DFT results

ordered Rb0.5Li0.5TaO3 (R32), at 20 GPa by PBE0@PBE => calculated VBM–CBM gap 5.07 eV
ordered GaAs0.5Sb0.5 (P3m1) by SevenNet-l3i5 (machine-learned potential) => Voigt–Reuss–Hill shear modulus 22.23 GPa, Young's modulus (Voigt–Reuss–Hill average) 57.14 GPa, c11 74.06 GPa, c12 29.33 GPa, c13 26.90 GPa, c33 85.05 GPa
ZnSnO3 (R32) by PBEsol => electron band mass 0.17 m0
GeSiO4 (C2) by PBE => electron band mass 0.59 m0
AlNbC2 (P-6m2) by PBEsol => incompressibility 207 GPa
NbWNiSi6 (I4mm) by PET-OMat-S (machine-learned potential) => incompressibility 176 GPa
MnFePtNi5 (Immm) by LDA => density of states N(E) averaged over approximately E_F ± 0.4 eV 0.983 states/eV per atom, spin polarisation near the Fermi level -15.92 %, maximum atom-resolved spin moment 3.183 μ_B
ordered W0.25Mo0.75S1.25Se0.75 (Cm), +1.5% (100) biaxial strain, out-of-plane dimension fixed by PBE+D3(BJ) => E_strain 6.577 meV per atom, average in-plane stress (tensile positive) 3.742 GPa
Ca2HfSnO6 (I4mm), at 6 GPa by PBEsol => cell volume per atom 12.9 Å3/atom
NbVO5 (Cm), (001) plane strained biaxially by -1.6% by rSCAN => calculated VBM–CBM gap 2.02 eV
Nd2Zn3Tl3 (Pmmm) by PET-OMat-S (machine-learned potential) => cell volume per atom 24.6 Å3/atom
Suzuki-type Na6CdCl8 by PET-OMAD-S (machine-learned potential) => cell volume per atom 23.6 Å3/atom
ordered In0.5Ga0.5S (P-6m2), +3% axial strain along [0001] at fixed cross-section by PBE+D3(BJ) => lowest optical-branch frequency at the BZ center (negative for an imaginary mode) 23.98 cm⁻¹
CoFe (Imma), +1.6% biaxial strain in the (001) plane by EAM (force field) => cell volume per atom 11.6 Å3/atom; vs expt.: unstrained CoFe (Pm-3m): volume = 11.66 Å³/atom (diffraction)
CuInBr2I2 (P2/m) by PBE+D3(BJ) => lattice parameter along the a axis 6.429 Å, b lattice parameter 4.109 Å, lattice parameter c 6.774 Å, density 5.499 g cm⁻³, mean distance to the closest neighbouring atom 2.699 Å, ∠(a, c) of the conventional cell 92.44 °
Ba2TiFeO6 (P4/mmm), on the lattice of Sr2TiFeO6 by PBEsol => net spin moment 0.33 μ_B/atom
BaSrAl8 (Cmmm) by SevenNet-0 (machine-learned potential) => incompressibility 47 GPa
Tb2Zn2MnO7 (P-421m) by PBE+U => formation energy from the elements -2.56 eV/atom
SrLiSn (P63/mmc), +0.5% biaxial strain in the (0001) plane by LDA (remark: doubtful) => density of states N(E) averaged over approximately E_F ± 0.4 eV 0.220 states/eV per atom
Ca3LaGe8 (P-4m2), +1% (100) biaxial strain, out-of-plane dimension fixed by PW91 => density of states N(E) averaged over approximately E_F ± 0.4 eV 0.321 states/eV per atom
cubic PbVO3 by PET-OMat-S (machine-learned potential) => cell volume per atom 12.2 Å3/atom; vs expt.: PbVO3 (P4mm): volume = 13.49 Å³/atom (293 K, diffraction)
SnWTe8 (P422) by PET-OMat-S (machine-learned potential) => formation energy from the elements 0.05 eV/atom
WS2 (P6_3/mmc), (0001) plane strained biaxially by +3.6% by GFN1-xTB (tight binding) => directionally averaged hole effective mass (harmonic mean) 0.559 m0, E_strain 30.72 meV per atom, average in-plane stress (tensile positive) 7.569 GPa; vs expt.: WS2 (single layer, P63/mmc): hole mass = 0.4 m_e (monolayer, film, 110 K, ARPES)
ordered SnSe0.2Te0.8 (R-3m), +1% (0001) biaxial strain, out-of-plane dimension fixed by PBEsol => E_strain 1.976 meV per atom, average in-plane stress (tensile positive) 1.048 GPa
orthorhombic MgSiN2 (Pna2_1), under uniaxial strain of -1.2% in the [010] direction by HSE03 => calculated lowest direct band-gap energy E_dir 5.727 eV; vs expt.: MgSiN2 (Pna21): smallest direct gap = 6.35 eV (film, optical transmittance)
TiSn2S6, 2D form, ε_biax = +0.75% in plane by PET-OMAD-S (machine-learned potential) => E_strain 1.068 meV per atom, average in-plane stress (tensile positive) 0.608 N/m
Mn2HgSn (Pmmm) by PBE => density of states N(E) averaged over approximately E_F ± 0.4 eV 0.661 states/eV per atom, maximum atom-resolved spin moment 3.513 μ_B
BaAg2SnSe4 (I222), under uniaxial strain of -3% in the [001] direction by PBEsol => cell volume per atom 26.8 Å3/atom; vs expt.: unstrained BaAg2SnSe4 (I222): volume = 27.81 Å³/atom (298 K, diffraction)
ordered Ta0.5Nb0.5N (P-62m), under +3% shear between [1-100] and [0001] by PBE => density of states N(E) averaged over approximately E_F ± 0.4 eV 0.090 states/eV per atom, E_strain 6.919 meV per atom, σ_shear 6.736 GPa
Ga3P2As (Imm2) by r2SCAN => cell volume per atom 21.0 Å3/atom
K2AgRuF6 (Fm-3m) by LDA => net spin moment 0.10 μ_B/atom
chalcopyrite CuInSe2 by LDA (remark: doubtful: it includes the strain energy of another functional's geometry) => formation energy from the elements -0.40 eV/atom; vs expt.: formation enthalpy = -200 kJ/mol